We ran PBE+D3(BJ) on a freestanding sheet of monoclinic WMoSe4 (#12) (number of layers: 1) and found that its computed band gap is 1.52 eV. Experiment gives Mo0.5W0.5Se2 (monolayer, P63/mmc) an optical gap of 1.57 eV (monolayer, 300 K, photoluminescence).
We ran HSE03 on hexagonal LiScS2 (#187) and found that its computed band gap is 1.76 eV.
When a (010)-oriented surface of orthorhombic Y2Sc3N5 (#71) (7.0 Å thick) is calculated with PBE, the computed band gap is 0.18 eV.
When a (010)-oriented surface of orthorhombic Pb5S4Se (#71) (8.9 Å thick) is calculated with LDA, the computed band gap is 0.73 eV.
When a (001)-oriented surface of monoclinic HfTiO4 (#13) (7.6 Å thick) is calculated with HSE06, the computed band gap is 3.80 eV. In the lab, HfTiO4 (orthorhombic, Pbcn) shows an optical gap of 3.42 eV (film, annealed, indirect allowed transition, XPS Hf:Ti 0.38:0.62, optical absorption).
When the (010) surface of Al2GeSiO7 (Cm) (3.9 Å film) is calculated with PBEsol, the computed band gap is 1.20 eV.
We ran HSE06@PBE on a (11-20)-oriented surface of trigonal MgZnO2 (#156) (6.6 Å thick) and found that its computed band gap is 3.92 eV. In experiments on MgZnO2 (alloy, P63mc), the band gap is 4.5 eV (film).
When the (11-20) surface of Pb2SeTe (R-3m) (9.0 Å film) is calculated with HSE06@PBE, the computed band gap is 1.50 eV. In experiments on bulk PbSe0.5Te0.5 (alloy, Fm-3m), the band gap is 0.3 eV (300 K, optical gap).
We ran PBE0@PBE on CdMgZn2O4 (Amm2) and found that its computed band gap is 3.02 eV.
We ran LDA on rhombohedral LiBiHf2O6 (#146) and found that its computed band gap is 2.98 eV.
When a sheet of In3GaSe4 is calculated with PBEsol, the computed band gap is 1.60 eV.
We ran vdW-DF-C09 on trigonal Ga5AlN6 (#157) and found that its computed band gap is 2.34 eV.
We ran PBE on the (10-10) surface of wurtzite CdTe (P63mc) (8.1 Å film) and found that its computed band gap is 1.38 eV. In the lab, CdTe (P63mc) shows a band gap of 1.47 eV (film, UV-Vis absorption).
We ran r²SCAN on monoclinic TiMo3Ge8 (#6) and found that its computed band gap is 0.00 eV.
When a (100)-oriented surface of tetragonal RbMoRuAs2 (#119) (7.8 Å thick) is calculated with PBEsol, the computed band gap is 0.00 eV.
When a freestanding sheet of rhombohedral Ga2SeS (#160) (2-layer) is calculated with HSE06@PBE, the computed band gap is 2.46 eV.